* SrAu6Ge2 [C2/m]: HSE06 theoretical band gap 0.0 eV
* Ba3Ta6Si4O26 [P-62m]: HSE06 theoretical band gap 4.7 eV
* Cs3Ho2ScTe6 [C2/m]: HSE06 (remark: 4f levels left out) theoretical band gap 1.8 eV
* NiPt2Zn [Pmmm]: r2SCAN theoretical band gap 0.0 eV
* La4AuZn [Pnma]: r2SCAN theoretical band gap 0.0 eV
* Y2InPb3 [Cmmm]: r2SCAN theoretical band gap 0.0 eV
* Ba2Ag3ZnGa4 [P-4m2]: r2SCAN theoretical band gap 0.0 eV
* Cs2Li2SiO4 [P-1]: HSE06 theoretical band gap 5.5 eV
* Rb3BiSc2Se6 [C2/m]: HSE06 theoretical band gap 2.9 eV
* KNa2TlCl6 [R3]: HSE06 theoretical band gap 3.8 eV
* TmPaGe2O8 [I-4m2]: HSE06 (remark: 4f levels left out) theoretical band gap 5.0 eV
* PbPdBr6 [C2/c]: HSE06 theoretical band gap 1.7 eV
* Li2CdCoF6 [R3]: HSE06 theoretical band gap 4.3 eV
* ZnAt2 [P4_2/nmc]: r2SCAN+rVV10 theoretical band gap 1.7 eV
* Rb2ThUS6 [P2_1/c]: r2SCAN+rVV10 theoretical band gap 0.8 eV
* BaSrHfZrO6 [F-43m]: r2SCAN theoretical band gap 4.0 eV
* K3Gd3P4S16 [C2/c]: HSE06 theoretical band gap 3.4 eV
* Sr2CoO4 [Cmce]: HSE06 theoretical band gap 1.8 eV
* ZnVF6 [C2/m]: HSE06 theoretical band gap 3.3 eV
* LiMn3S4F2 [P-3m1]: r2SCAN+rVV10 theoretical band gap 0.0 eV
* C4H14F2N2O10P2U2 [P-1]: HSE06 theoretical band gap 4.5 eV
* C14H12CdO7 [Ima2]: HSE06 theoretical band gap 4.3 eV
* alpha-tellurium monoiodide: HSE06 theoretical band gap 1.4 eV [lab value: band gap = 1.1 eV (300 K, thermal activation)]
* Sc3SI4Br3 [P3m1]: HSE06 theoretical band gap 2.7 eV